Computed values

[PBEsol] HfTiCrIr in I4/mmm: bulk modulus B = 184 GPa
[LDA] zinc-blende InP: bulk modulus B = 71 GPa [measured: bulk modulus 71 GPa (cubic)]
[PET-OMat-S (machine-learned potential)] BaMg2Ag2Ga2 in R-3m: bulk modulus B = 43 GPa
[HSE06] VHg2Ga in P4/mmm: bulk modulus B = 112 GPa
[MACE-MPA-0 (machine-learned potential)] Ca3MgS3O in Amm2: bulk modulus B = 52 GPa
[PET-MAD-S 1.6 (machine-learned potential)] Hf2ZrN in Pnna: bulk modulus B = 128 GPa
[PBEsol] CaAuAl in P-62m: bulk modulus B = 73 GPa
[PBEsol] K2MgGeSe4 in I-42m: bulk modulus B = 25 GPa
[MACE-MPA-0 (machine-learned potential)] LuAlTa2O8 in P2: bulk modulus B = 182 GPa
[MACE-MPA-0 (machine-learned potential)] ZrNb3Fe4P4 in Pm: bulk modulus B = 260 GPa
[PET-MAD-S 1.6 (machine-learned potential)] delta-WN: bulk modulus B = 350 GPa [measured: bulk modulus 383 GPa]
[PET-OMat-S (machine-learned potential)] TaNbNi10 in P-1: bulk modulus B = 201 GPa
[LDA] Cs2AlH3F2 in Amm2: bulk modulus B = 29 GPa
[SevenNet-0 (machine-learned potential)] MgZn3O4 in Pmmm: bulk modulus B = 171 GPa
[PBEsol] InAl2AsSb2 in Imm2: bulk modulus B = 55 GPa
[r²SCAN] Ti4MoWCr6 in I4/mmm (remark: doubtful: a missing or small moment may come from starting with too little spin, or none): bulk modulus B = 201 GPa